First-principles data

Sc3In2YN6 in P2/m by PET-OMAD-S (machine-learned potential) -> bulk modulus B_0 184 GPa
Sb₂S₂Se in R3̄m, rhombohedral, at 4.5 GPa by CHGNet 0.3.0+D3(BJ) (machine-learned potential) (remark: doubtful: it relaxed to a cell whose proportions differ from the given one's by over 8%) -> lowest Γ-point phonon frequency excluding acoustic modes (imaginary reported as negative) 55.72 cm⁻¹
rhombohedral bismuth triselenide, uniaxial strain ∥ [0001]: -3% by rVV10 -> strain energy 3.034 meV atom⁻¹, uniaxial stress σ (positive in tension) -1.087 GPa
chalcostibite CuSbS2 in Pnma, -1.6% biaxial strain in the (001) plane by HSE06 -> cell volume per atom 20.6 A^3/atom [measured: unstrained CuSbS2 (Pnma): volume = 20.69 Å³/atom (diffraction)]
In₄AlN₅ in Imm2, orthorhombic by r²SCAN -> lattice constant a 3.427 angstrom, lattice parameter b 17.30 angstrom, unit cell dimension c 4.862 angstrom, mass per unit volume 6.406 g/cm^3, avg. NN distance r_NN 2.052 angstrom, minimum distance from Al to its nearest neighbors 1.894 angstrom
Mg₂SeTe in R3̄m, rhombohedral by PET-MAD-S 1.6+D3(BJ) (machine-learned potential) (remark: without LO-TO splitting) -> maximum zone-center phonon frequency (no LO-TO splitting) 317 cm⁻¹
In₂AlGaTe₄ in P1, triclinic by LDA -> formation energy from the elements -0.27 eV atom⁻¹
L12 Fe3Pt in Pm-3m, -1.2% biaxial strain in the (110) plane by HSE06 (remark: without LO-TO splitting) -> maximum zone-center phonon frequency (no LO-TO splitting) 270 cm⁻¹
Mo₃N₂ in R3̄m, rhombohedral by LDA -> calculated VBM–CBM gap 0.00 eV
Y₂TaNbO₈ in P2, monoclinic by r²SCAN -> hole effective mass (harmonic mean over directions) 1.812 m0, ω_max(Γ) of the simulation cell 811.0 cm⁻¹, E_mix (ref. YTaO₄ and YNbO₄, both P2/c) 0.324 meV atom⁻¹
Sc₃Pd₂Ga in P4/mmm, tetragonal by HSE06 (remark: doubtful: the average over energy may be far from the value at the Fermi level itself, and can even change the other way) -> density of states within about 0.2 eV of the Fermi energy 0.430 states/eV per atom
Ag (elemental silver) by r²SCAN -> cell volume per atom 17.3 A^3/atom [measured: volume = 17.05 Å³/atom (293 K, diffraction)]
NaIrTe₂ in P6₃/mmc, hexagonal, +0.75% isotropic strain within the (0001) plane by HSE06 -> lattice constant a 4.054 angstrom, unit cell dimension c 14.72 angstrom, mass per unit volume 7.457 g/cm^3, avg. NN distance r_NN 2.844 angstrom, minimum distance from Na to its nearest neighbors 3.334 angstrom, maximum distance from Na to its first-shell neighbors 3.334 angstrom
NbWSeTe₃ in P3m1, trigonal by rVV10 (remark: doubtful: two programs disagree under rVV10) -> density of states within about 0.2 eV of the Fermi energy 0.646 states/eV per atom
SnGe₂Si₅ in Pmm2, orthorhombic by HSE06 -> cell volume per atom 22.4 A^3/atom
Ti6TaAlC4 in P-6m2 by PET-MAD-S 1.6 (machine-learned potential) -> cell volume per atom 12.9 A^3/atom